Calculated properties

[r2SCAN+D3(BJ)] 2H-AlCuO₂, +2.4% [112̄0] uniaxial strain, lateral dimensions fixed (remark: doubtful): hole mass (harmonic mean over directions) = 7.897 m_e; vs experiment: unstrained AlCuO2 (delafossite 3R, R-3m): hole mass = 0.6 m_e (single crystal, in the basal plane, 300 K, ARPES)
[EAM (force field)] orthorhombic Cu₃Mo₄ (Fmmm, no. 69) (remark: doubtful: it relaxed to a cell whose proportions differ from the given one's by over 8%): lowest optical phonon at the zone centre (negative if imaginary) = 41.37 cm⁻¹